Calculated properties

With LDA, we obtain for Au substituting for Pd in Mg2YPd (Cmcm) (1 in 6) a density of states within about 0.4 eV of the Fermi level of 0.584 states/eV per atom.
With PBEsol, we obtain for perovskite YTiO3 a density of states within about 0.4 eV of the Fermi level of 0.392 states/eV per atom, a spin polarisation near the Fermi level of 63.13 % and a largest spin moment on one atom of 0.659 μB. In the lab, YTiO3 (Pnma) shows an ordered moment of 0.753 μB (for Ti, the component along the 7.6 Å axis, at 2 K, by neutron diffraction, on a powder).